Nb3W4Mo in Cmm2, -2% biaxial strain in the (001) plane
functional: PET-OMat-S (machine-learned potential)
volume: 16.5 Å³/atom

double perovskite Ba2CaTeO6
functional: PET-OMat-S (machine-learned potential)
bulk modulus: 104 GPa

SnSi3O8 in P2/m
functional: r2SCAN meta-GGA
electron effective mass: 0.45 m_e

natisite-type lithium titanosilicate, -0.75% biaxial strain in the (001) plane
functional: rigid-ion Morse (force field)
remark: doubtful: it relaxed to a cell whose proportions differ from the given one's by over 8%
volume: 9.7 Å³/atom

ScTiN2 in Pmmn, on the lattice of ScInN2
functional: DFT (PBE)
density of states within about 0.2 eV of the Fermi level: 0.402 states/eV per atom

Ti12Pb2TlSn in P-6m2
functional: DFT (PBEsol)
volume: 17.7 Å³/atom

ZrMo3Te8 in Pm, +2.4% uniaxial strain along [001], other dimensions held
functional: vdW-DF-C09
density of states within about 0.4 eV of the Fermi level: 0.552 states/eV per atom

MnHg in P4/mmm, on the lattice of PdHg
functional: PET-OMat-S (machine-learned potential)
shear modulus (Hill average): 25.82 GPa
Young's modulus (Hill average): 69.46 GPa
elastic constant C11: 99.80 GPa
elastic constant C12: 47.12 GPa
elastic constant C13: 73.88 GPa
elastic constant C33: 95.95 GPa

InAlPSb in P3m1
functional: MACE-MPA-0 (machine-learned potential)
lowest optical phonon at the zone centre (negative if imaginary): 53.97 cm⁻¹

SnPbBr4 in P2/m, +5.4% shear strain between [010] and [001]
functional: DFT-LDA
remark: doubtful
hole mass (harmonic mean over directions): 0.901 m_e

Co7Ge2Si2 in P3m1, -1% biaxial strain in the (10-10) plane
functional: PET-OMat-S (machine-learned potential)
volume: 11.8 Å³/atom

Al3B5As8 in Pm
functional: PBE+D3(BJ)
volume: 17.1 Å³/atom

L12 YPt3 in Pm-3m
functional: DFT (PBEsol)
density of states within about 0.2 eV of the Fermi level: 0.665 states/eV per atom
mean Fermi velocity: 4.134 10⁵ m/s
Drude plasma energy (mean over directions): 5.007 eV
resistivity times mean free path, ρλ (mean over directions): 9.988 10⁻¹⁶ Ω m²

PbZn4Se5 in I4/mmm, at 3 GPa
functional: DFT (PBE)
volume: 20.8 Å³/atom

TaW3C2 in P6_3/mmc
functional: DFT (PBEsol)
volume: 12.8 Å³/atom

CsCl-type TlI in Pm-3m
functional: DFT (PBE)
density: 7.038 g/cm³
mean distance to the nearest neighbour: 3.703 Å
lattice constant a: 4.276 Å
mean distance from the Tl site to its 8 nearest neighbours: 3.703 Å
experiment: density = 7.45 g/cm³ (cubic, calculated from unit cell), a = 4.198 Å (CsCl type)

Zn2GeSiN4 in Pc
functional: DFT (PBE)
lattice constant a: 5.161 Å
lattice constant b: 5.395 Å
lattice constant c: 8.212 Å
density: 5.359 g/cm³
mean distance to the nearest neighbour: 1.846 Å
β of the conventional cell: 128.8 °

alpha-gallium(III) nitride
functional: HSE06 hybrid DFT
calculated band gap: 3.24 eV
experiment: band gap = 3.4 eV (2H)

LiIn in Fd-3m
functional: r2SCAN meta-GGA
remark: without LO-TO splitting
highest zone-center phonon: 281 cm-1

rock-salt HfN in Fm-3m
functional: RPBE
volume: 11.9 Å³/atom
experiment: volume = 11.53 Å³/atom (diffraction)

Ba3HfTi2O9 in Pmm2
functional: LAK
electron effective mass: 0.96 m_e

Y2Al3N5 in Immm, on the lattice of Y2Sc3N5
functional: DFT (PBEsol)
lowest optical phonon at the zone centre (negative if imaginary): -300.0 cm⁻¹

manganese(II) titanate-II, -3% biaxial strain in the (0001) plane
functional: rigid-ion Morse (force field)
volume: 10.4 Å³/atom
experiment: unstrained MnTiO3 (R-3): volume = 10.89 Å³/atom (diffraction)

TaMn2 in P63/mmc, -1.6% biaxial strain in the (0001) plane
functional: DFT (PBEsol)
lowest optical phonon at the zone centre (negative if imaginary): 85.78 cm⁻¹

Sr3Zr3In2N2 in P-4m2, +1.2% biaxial strain in the (001) plane
functional: DFT (PBE)
density of states within about 0.2 eV of the Fermi level: 0.582 states/eV per atom

L12 Pd3Fe in Pm-3m, +1.2% biaxial strain in the (001) plane
functional: MEAM (force field)
energy relative to the unstrained cell: 1.796 meV/atom
mean in-plane stress, positive in tension: 1.640 GPa

MgGeZnO3 in P3m1
functional: DFT (PBE)
electron effective mass: 0.38 m_e

WReS2Se2 in P-6m2
functional: PBE+D3(BJ)
density: 8.761 g/cm³
mean distance to the nearest neighbour: 2.460 Å
lattice constant a: 3.262 Å
lattice constant c: 12.18 Å
mean distance from the W site to its 6 nearest neighbours: 2.531 Å

Ge2Ga2Te5 in P-3m1
functional: revTPSS
calculated band gap: 0.00 eV

W3CP2 in R32
functional: DFT (PBEsol)
volume: 13.0 Å³/atom

Mg2Cd2HgSe5 in P3m1
functional: BLYP+D3(BJ)
calculated band gap: 0.41 eV

WMo6 in Fmmm, +2.25% biaxial strain in the (001) plane, other dimensions held
functional: PET-OMat-S (machine-learned potential)
energy relative to the unstrained cell: 27.22 meV/atom
mean in-plane stress, positive in tension: 11.56 GPa